Computed values

| Crystal | Symmetry | System | Theory | Remark | Result | experiment |
|---|---|---|---|---|---|---|
| hexagonal ZrPo | P63/mmc | +1% strain applied along the [1-100] axis | PBEsol+SOC | doubtful | mean Fermi velocity 3.407 10⁵ m/s | - |
| Li2MgI4 | Cmmm | - | RS-DDH | - | computed smallest direct gap 5.208 eV | - |
| cubic LiNbRhTl | F-43m | - | HSE06 hybrid DFT | - | bulk modulus 153 GPa | - |
| rhombohedral Nb5C4N | R-3m | - | PET-OMat-S (machine-learned potential) | - | energy of formation -0.61 eV/atom | - |
| Cs3NbO4 | Imm2 | +0.75% biaxial strain in the (001) plane | r2SCAN meta-GGA | doubtful | hole mass (harmonic mean over directions) 5.058 m_e | - |
| CsRbBr2Cl4 | R-3m | - | DFT (PBEsol) | - | computed smallest direct gap 2.441 eV | - |
| CoCu3Al6 | P3m1 | -1% uniaxial strain along [1-100] | EAM (force field) | - | energy relative to the unstrained cell 0.131 meV/atom; uniaxial stress, positive in tension -0.311 GPa | - |
| cubic VAl4 | Im-3m | - | DFT (PBEsol) | - | net moment 0.20 μB/atom | - |
| orthorhombic HfZrTi2Nb4Ge4 | Amm2 | - | r2SCAN meta-GGA | - | volume 17.7 Å³/atom | - |
| tetragonal CsRbBrI | P4/mmm | -1% strain applied along the [100] axis | optB88-vdW | - | energy relative to the unstrained cell 0.084 meV/atom; uniaxial stress, positive in tension -0.053 GPa | - |
| MnIr3Al2 | P-3m1 | at 20 GPa | mBEEF | - | density of states within about 0.2 eV of the Fermi level 0.307 states/eV per atom; spin polarisation near the Fermi level 74.15 %; largest spin moment on one atom 3.607 μB | - |
| orthorhombic C3H5N3O8 | Cmc21 | - | GW (G0W0 from r2SCAN) | - | computed smallest direct gap 7.518 eV | - |
| rhombohedral GeSi4C2 | R3m | ε_biax = +1.5% in the (0001) plane | HSE06 hybrid DFT | - | computed band gap 0.00 eV | - |
| WMo2NbO8 | P2/m | - | PBEsol+DMFT | - | largest lasting moment of a d shell in the paramagnet 0.462 μB; largest instantaneous moment of a d shell 1.722 μB; mass enhancement of the quasiparticles 1.355 | - |
| monoclinic MgHg3Se4 | Pc | -1% strain applied along the [001] axis | HSE06 hybrid DFT | - | computed band gap 0.61 eV | - |
| trigonal TaW3S7Te | P3m1 | -1.5% strain applied along the [11-20] axis | r2SCAN+D3(BJ) | - | mean transverse strain 0.273 % | - |
| orthorhombic PF3 | Ama2 | - | evGW0@PBEsol | - | onset of strong absorption (10 per μm) 10.74 eV; extinction coefficient at 589 nm 0.000 | - |
| C15 HfNi2 | Fd-3m | - | PET-OMat-S (machine-learned potential) | - | volume 13.7 Å³/atom | volume 13.72 Å³/atom (diffraction) |
| tetragonal Rb2UO4 | I4/mmm | - | SevenNet-0 (machine-learned potential) | - | volume 19.5 Å³/atom | - |
| monoclinic Ga2B3N5 | Cm | ε_biax = -0.75% in the (010) plane | r2SCAN meta-GGA | doubtful | hole mass (harmonic mean over directions) 0.627 m_e | - |
| orthorhombic PbS | Cmcm | at 4 GPa | r2SCAN+rVV10 | - | longest distance from Pb to its first shell of neighbours 2.921 Å; change in volume -7.603 % | - |
| hexagonal Sc5Ge3 | P63/mcm | - | HSE06 hybrid DFT | doubtful: the average over energy may be far from the value at the Fermi level itself, and can even change the other way | density of states within about 0.4 eV of the Fermi level 0.420 states/eV per atom | - |
| Mn2IrRh2PtAl2 | I-4 | - | DFT (PBEsol) | - | net moment 1.11 μB/atom | - |
| monoclinic RbAuCl4 | P21/c | same cell size and shape as KAuCl4 | HSE06@PBE | - | computed band gap 2.65 eV | unstrained RbAuCl4 (layered ABX4 type, monoclinic, C2/c): optical gap 2.37 eV (powder absorption spectroscopy) |